β-W, +0.75% (001) biaxial strain by GFN1-xTB (tight binding) (remark: without LO-TO splitting) => highest-frequency Γ mode without LO–TO splitting 379 1/cm
MgZnSSe in Cc by SG4 (remark: doubtful: it includes the strain energy of another functional's geometry) => formation energy -0.9 eV atom⁻¹
AlP in P42/mnm, tetragonal by DFT-r2SCAN (remark: without LO-TO splitting) => highest-frequency Γ mode without LO–TO splitting 467 1/cm
PbRb2Se2O8 in R-3m, rhombohedral by DFT-PBEsol => average volume per atom 16 Å3/atom
CsLiCu2Br4 in I222, +0.5% uniaxial strain along [100] by PBEsol+D3(BJ) => theoretical minimum direct band gap 2.608 eV
MnAgO2 in C2/m, monoclinic by DFT-HSE06 (remark: not the ground state) => average volume per atom 13 Å3/atom
NbAlBa2O6 in Fm-3m, cubic by DD-r2SCANH+SOC => theoretical minimum direct band gap 5.343 eV
WAu2S4 in I-42m, tetragonal by r2SCAN+rVV10 => average volume per atom 23 Å3/atom
Sb4Se3 in Pnma, orthorhombic, pressurized to 1.5 GPa by rVV10 => theoretical band gap E_g 0.5 eV
BaCaZn2Si2 in P-3m1 by LAK (remark: doubtful: it includes the strain energy of another functional's geometry) => formation energy -0.4 eV atom⁻¹
Zn2CdMgS4 in Amm2, orthorhombic by SCAN+rVV10 (remark: doubtful: it includes the strain energy of another functional's geometry) => formation energy -1.0 eV atom⁻¹
TiSi3C4 in Amm2, orthorhombic, -1% (001) biaxial strain by PET-OMat-S (machine-learned potential) => elastic strain energy 2.288 meV atom⁻¹, mean biaxial stress (tension positive) -3.300 GPa
AlGa2AsSb2 in P3m1, trigonal by MS-PBEl => average volume per atom 27 Å3/atom
ZrRb2Cl6 in R-3, rhombohedral, +2.4% (11-20) biaxial strain by HSE06+D3(BJ) => theoretical band gap E_g 4.9 eV
GaY2Si2 in Immm, orthorhombic by HSE12s => theoretical band gap E_g 0.0 eV
ZnAgMg2Ba in I4mm, tetragonal by HISS+SOC => average volume per atom 27 Å3/atom
K4CdP2 in R-3m by DFT-HSE06 => theoretical band gap E_g 1.6 eV
MgTi3C in Pm-3m, cubic by DFT-r2SCAN => formation energy -0.4 eV atom⁻¹
ordered BaS0.5Se0.5 in R-3m, rhombohedral by DFT-PBEsol => average volume per atom 33 Å3/atom
BaPt3Cu2 in P6/mmm by MACE-MPA-0 (machine-learned potential) => K_0 115 GPa
hexagonal ZnSe, uniaxially strained by -0.5% along [11-20] by DFT-r2SCAN (remark: without LO-TO splitting) => highest-frequency Γ mode without LO–TO splitting 214 1/cm [experiment: unstrained ZnSe (zincblende, F-43m): highest zone-centre phonon 207 cm⁻¹ (Raman scattering)]
AgNCO in Cmcm, orthorhombic, +1.6% (010) biaxial strain by HSE06+D3 (remark: doubtful: it relaxed to a cell whose proportions differ from the given one's by over 8%) => average volume per atom 16 Å3/atom
Ga3Cs3SbAs2H3 in R3, rhombohedral by PET-MAD-S 1.6 (machine-learned potential) => formation energy -0.5 eV atom⁻¹
CdRhMg4 in P4/mmm, tetragonal by PET-OMAD-S (machine-learned potential) (remark: doubtful: it relaxed to a cell whose proportions differ from the given one's by over 8%) => formation energy -0.2 eV atom⁻¹
altaite (PbTe), uniaxially strained by +2.4% along [111] by DD-RSH-CAM => theoretical band gap E_g 0.8 eV [experiment: unstrained PbTe (rock salt, Fm-3m): band gap 0.19 eV (4 K, earlier experiment)]
AgScS2 in P-3m1, trigonal by BEEF-vdW => formation energy -1.3 eV atom⁻¹
K2GeBr4 in C2/m, monoclinic by DFT-r2SCAN => formation energy -1.5 eV atom⁻¹
SnGaCu in F-43m, cubic by DFT-PBEsol => K_0 80 GPa
TaAuPtNi in I-4m2, on the lattice of TaIrPtNi by DFT-r2SCAN => magnetic moment 0.0 μB per atom
wurtzite CdTe in P63mc, hexagonal, -0.75% (11-20) biaxial strain by DFT-PBEsol => elastic strain energy 0.754 meV atom⁻¹, mean biaxial stress (tension positive) -0.454 GPa
Ag2SrS2 in I41/amd, tetragonal, uniaxially strained by +2% along [110] by DFT-HSE06 (remark: without LO-TO splitting) => highest-frequency Γ mode without LO–TO splitting 340 1/cm
Mn2LiNaCs2Te4 in C222, orthorhombic by DFT-r2SCAN (remark: not the ground state; doubtful) => m_e* 1.23 m0